Calculated properties

DFT-LDA gives Mg2Sc6C [Fm-3m, No. 225] (remark: without LO-TO splitting) a top optical phonon of 470 cm⁻¹. Experiment gives unstrained Ga2S3 (Cc) a band gap of 3.2 eV. HSE06 hybrid DFT gives monoclinic gallium(III) sulfide (-1.2% (001) biaxial strain) a theoretical band gap of 2.96 eV. GGA-PBEsol predicts that HfSiGe2O8 [Pmmm, No. 47] (remark: without LO-TO splitting) has a top optical phonon of 902 cm⁻¹. GGA-PBEsol gives In7Pb2 [P-31m, No. 162] a volume of 26.7 Å³ per atom. TPSS predicts that Ni3Sn4 [C2/m] (at 20 GPa) has a density of states within about 0.2 eV of the Fermi level of 0.336 states/eV per atom. r2SCAN+SOC predicts that LiRh [P-6m2, No. 187] has a density of states within about 0.2 eV of the Fermi level of 0.823 states/eV per atom. HSE06 hybrid DFT predicts that Mo6AlGe [Pm-3, No. 200] has a lowest optical phonon at the zone centre (negative if imaginary) of 148.2 cm⁻¹. r2SCAN meta-GGA predicts that CaSn2Pb2S5 [Imm2] (remark: doubtful: the cell and its end members may not have kept one structure) has an energy of mixing from CaPb4S5 and CaSn4S5 in the Immm structure of 1.840 meV/atom. HSE06 hybrid DFT predicts that Mg2PAs3 [Cmc21] has a mean electron mass of 0.44 electron masses. GFN1-xTB (tight binding) predicts that Ga4BAs5 [I-4m2, No. 119] (+1% strain applied along the [100] axis) has an energy relative to the unstrained cell of 0.646 meV/atom and a uniaxial stress, positive in tension of 0.949 GPa. PBE0 predicts that InGaAlSb3 [Cmc2_1, No. 36] has a theoretical band gap of 1.52 eV. AM05 gives CuSi [Immm, No. 71] an energy of formation of 0.02 eV per atom. MS2 predicts that GaAl2As3 [C222, No. 21] (remark: doubtful: it includes the strain energy of another functional's geometry) has an energy of formation of -0.51 eV per atom. rev-vdW-DF2 gives Mg2LuAg [F-43m, No. 216] (constrained to the Mg2LaAg lattice) a theoretical band gap of 0.00 eV. vdW-DF3-opt2 predicts that Hf2ZrC [C2/m, No. 12] has a density of states within about 0.4 eV of the Fermi level of 0.846 states/eV per atom and an energy of mixing from Zr3C and Hf3C in the Immm structure of 8.087 meV/atom. LDA (VWN) gives Na4Be4As3P [I4mm, No. 107] (remark: doubtful: it includes the strain energy of another functional's geometry) an energy of mixing from NaBeP and NaBeAs in the P4/nmm structure of 1.430 meV/atom. r2SCAN meta-GGA predicts that Sc4NbTe4 [C2/m, No. 12] has a volume of 26.1 Å³ per atom. SevenNet-0 (machine-learned potential) gives La2Pd2PSbO2 [P4mm, No. 99] (remark: doubtful: it relaxed to a cell whose proportions differ from the given one's by over 8%) a volume of 19.8 Å³ per atom. r2SCAN+D4 predicts that BaZnSi [P6_3/mmc, No. 194] has a density of states within about 0.2 eV of the Fermi level of 0.226 states/eV per atom. revTPSS predicts that Pb2AlTaO6 [Fm-3m, No. 225] has a hole mass (harmonic mean over directions) of 0.429 m_e. revTPSS predicts that Ti2CSi MAX phase (remark: doubtful) has a density of states within about 0.2 eV of the Fermi level of 0.375 states/eV per atom. Experimentally, unstrained Zr2Si (I4/mcm) has a volume of 19.29 Å³/atom (diffraction). PET-OMat-S (machine-learned potential) predicts that dizirconium silicide [I4/mcm, No. 140] (+1.6% (001) biaxial strain) has a volume of 19.9 Å³ per atom. r2SCAN meta-GGA predicts that KInCl3 [R3] (-0.5% biaxial strain in the (0001) plane) has a volume of 31.7 Å³ per atom. r2SCAN meta-GGA gives YHfB4 [P6/mmm] a resistivity at 300 K of 8.2 μΩ cm.